Computed values

| Compound | Space group | System | Functional | Remark | Maximum zone-center phonon frequency (no LO-TO splitting) [1/cm] | lab value |
|---|---|---|---|---|---|---|
| Ba3Bi2O5Se | No. 123 | - | DFT (PBEsol) | without LO-TO splitting | 543 | - |
| Cs2K2TiTe4 | No. 21 | - | DFT (PBEsol) | without LO-TO splitting | 284 | - |
| ZnSnPAs | No. 160 | - | DFT-LDA | without LO-TO splitting | 325 | - |
| Ba4As2HBr | No. 166 | - | HSE06 hybrid DFT | without LO-TO splitting | 582 | - |
| Ca3PbF8 | Pm-3m | +1.6% biaxial strain in the (001) plane, other dimensions held | r2SCAN meta-GGA | without LO-TO splitting | 383 | - |
| HfW2O8 | P-3m1 | +1.6% biaxial strain in the (0001) plane | r2SCAN+D3(BJ) | doubtful: it relaxed to a cell whose proportions differ from the given one's by over 8%; without LO-TO splitting | 1047 | - |
| CaZnP | No. 12 | [010] axis strained uniaxially by +1% | PET-MAD-S 1.6+D3(BJ) (machine-learned potential) | without LO-TO splitting | 291 | - |
| ordered SnS1.5Te0.5 | No. 164 | - | SevenNet-0+D3(BJ) (machine-learned potential) | without LO-TO splitting | 265 | - |
| Cs2AlF5 | No. 123 | - | DFT (PBEsol) | without LO-TO splitting | 612 | - |
| CuF3 | P6322 | - | MACE-MPA-0 (machine-learned potential) | without LO-TO splitting | 415 | - |
| TaW3Se7Te | No. 156 | - | rVV10 | without LO-TO splitting | 280 | - |
| ScCoH6 | R-3m | - | SevenNet-l3i5 (machine-learned potential) | without LO-TO splitting | 1991 | - |
| fergusonite LaNbO4 | - | - | DFT (PBEsol) | without LO-TO splitting | 782 | highest zone-centre phonon = 803.4 cm⁻¹ (monoclinic fergusonite, powder, 300 K, Raman spectroscopy) |
| Na2MoF5 | P4/mmm | - | HSE06 hybrid DFT | not the ground state; without LO-TO splitting | 635 | - |
| CdSc2O4 | No. 111 | - | r2SCAN meta-GGA | without LO-TO splitting | 657 | - |
| PtTe2 | No. 58 | - | BEEF-vdW | without LO-TO splitting | 143 | - |
| TlSiTe3 | No. 162 | - | rVV10 | without LO-TO splitting | 426 | - |
| ordered Hg0.2Zn0.8Te | No. 44 | - | PET-OMAD-S (machine-learned potential) | without LO-TO splitting | 188 | - |
| B3N2P | No. 44 | ε_biax = +3.6% in the (100) plane | SOGGA11 | without LO-TO splitting | 897 | - |
| ZrSnS3Te | P3m1 | - | rVV10 | without LO-TO splitting | 312 | - |
| Ca3WO6 | No. 12 | [100] axis strained uniaxially by +1.5% | DFT (PBEsol) | without LO-TO splitting | 804 | unstrained Ca3WO6 (P21/c): highest zone-centre phonon = 811 cm⁻¹ (powder, Raman) |
| AsF4 | No. 1 | - | HSE06+D3(BJ) | without LO-TO splitting | 769 | - |
| InGaS3 | No. 36 | ε_biax = -0.75% in the (010) plane | r2SCAN+D3(BJ) | without LO-TO splitting | 400 | - |
| Ca2CuN2 | No. 12 | - | MACE-MPA-0 (machine-learned potential) | doubtful: it relaxed to a cell whose proportions differ from the given one's by over 8%; without LO-TO splitting | 591 | - |
| SiGeN2O | No. 1 | ε_biax = +1.5% in the (001) plane | r2SCAN meta-GGA | without LO-TO splitting | 954 | - |
| CoGaGe | No. 216 | - | r2SCAN meta-GGA | without LO-TO splitting | 225 | - |
| CoInSn4 | P4/mmm | - | DFT (PBEsol) | without LO-TO splitting | 166 | - |
| half-Heusler TiIrAs | - | - | DFT-LDA | without LO-TO splitting | 260 | - |
| CdGa4Bi4Te | R3m | - | MACE-MPA-0 (machine-learned potential) | without LO-TO splitting | 175 | - |
| YGa2Ge2 | No. 139 | - | PET-OMAD-S (machine-learned potential) | without LO-TO splitting | 231 | - |
| HfGa5 | Cmmm | on the lattice of HfAl5 | HSE06 hybrid DFT | without LO-TO splitting | 210 | - |
| ordered Ta0.5Nb0.5Co2Al3 | No. 139 | - | PET-OMAD-S (machine-learned potential) | without LO-TO splitting | 389 | - |